BiSbNb2O8 [P-1] by r2SCAN meta-GGA -> static εr 32.0
Zr3ZnPtNiAl3 [P-6] by r2SCAN meta-GGA -> V/N 17.0 Å3/atom
strontium hafnium vanadium oxide SrHfV2O8 [C2/m], uniaxial strain ∥ [001]: -0.75% by vdW-DF2 -> calculated lowest direct bandgap 2.864 eV
yttrium vanadium boride YVB4 [P6/mmm] by r2SCAN meta-GGA -> V/N 9.7 Å3/atom
cubic BaMoO3, uniaxial strain ∥ [001]: +1% by HSE12s -> calculated VBM–CBM gap 0.00 eV
Zn2Ga3ScO8 [R-3m] by GGA-PBEsol -> formation energy per atom -2.12 eV atom⁻¹
platinum palladium boride Pt2PdB [Imma] by r2SCAN meta-GGA -> electronic DOS in a window of about ±0.4 eV centered on the Fermi energy 0.487 states/eV per atom
CrTiSi3C5 [P3m1], -0.5% biaxial strain in the (0001) plane by CHGNet 0.3.0 (machine-learned potential) (remark: without LO-TO splitting) -> highest phonon wavenumber at q = 0 (without LO–TO splitting) 800 cm-1
FrBa2F5 [I4/mmm] by HSE06 hybrid DFT (remark: without LO-TO splitting) -> highest phonon wavenumber at q = 0 (without LO–TO splitting) 321 cm-1
Cd2ZnSe2Te [P3m1] by HSE06 hybrid DFT -> calculated lowest direct bandgap 1.485 eV
HgCd5S4Te2 [R3] by HSE06 hybrid DFT -> formation energy per atom -0.60 eV atom⁻¹
copper cadmium titanium sulfide Cu2CdTiS4 [I-42m] by AM05 -> formation energy per atom -0.66 eV atom⁻¹
titanium niobium carbide TiNbC2 [P-6m2] by GGA-PBEsol (remark: without LO-TO splitting) -> highest phonon wavenumber at q = 0 (without LO–TO splitting) 663 cm-1
Nb-Al compound NbAl5 [R-3c] by GGA-PBEsol -> resistivity ρ at 300 K 14.4 micro-ohm cm
Zn2SeTe [I-42d] by GGA-PBEsol -> V/N 25.0 Å3/atom
CaCo2GeP [I4mm], at the lattice parameters of SrCo2GeP by r2SCAN meta-GGA -> electronic DOS in a window of about ±0.2 eV centered on the Fermi energy 0.435 states/eV per atom, Drude plasma energy ħω_p averaged over directions 3.490 eV, bare in-plane plasma frequency ωp,ab 3.624 eV, free-carrier plasma energy in the c direction 3.206 eV, ⟨ρλ⟩ (orientational average) 18.33 10⁻¹⁶ Ω m², bulk resistivity × MFP, basal plane 17.30 10⁻¹⁶ Ω m²
Rb2TlRhF6 [Fm-3m] by PET-OMat-S+D3(BJ) (machine-learned potential) (remark: without LO-TO splitting) -> highest phonon wavenumber at q = 0 (without LO–TO splitting) 488 cm-1
A15 Ti3Ir by DFT-LDA -> V/N 14.8 Å3/atom [experiment: volume = 15.71 Å³/atom (diffraction)]
barium lutetium oxide Ba3Lu4O9 [R3], (10-10) biaxial strain, ε = +2.4% by DFT-LDA -> calculated VBM–CBM gap 3.17 eV [experiment: unstrained Ba3Lu4O9 (R3): band gap = 5.64 eV (powder, diffuse reflectance)]
potassium strontium tin sulfide K2SrSnS4 [I-42m], -4.5% (001) biaxial strain, out-of-plane dimension fixed by GGA-PBEsol (remark: without LO-TO splitting) -> highest phonon wavenumber at q = 0 (without LO–TO splitting) 330 cm-1
mercury indium chloride HgInCl [F-43m] by SevenNet-l3i5 (machine-learned potential) -> lowest zone-center optical phonon frequency (negative if imaginary) -38.92 cm-1
Al5N2P2As [R3m], -3% uniaxial strain along [1-100] by PET-OMat-S (machine-learned potential) -> V/N 16.6 Å3/atom
CaC2N2Se2 [C2/c] by HSE06 hybrid DFT -> calculated VBM–CBM gap 4.04 eV
NaZr2PTe2 [R-3m] by GGA-PBEsol -> lowest zone-center optical phonon frequency (negative if imaginary) 79.71 cm-1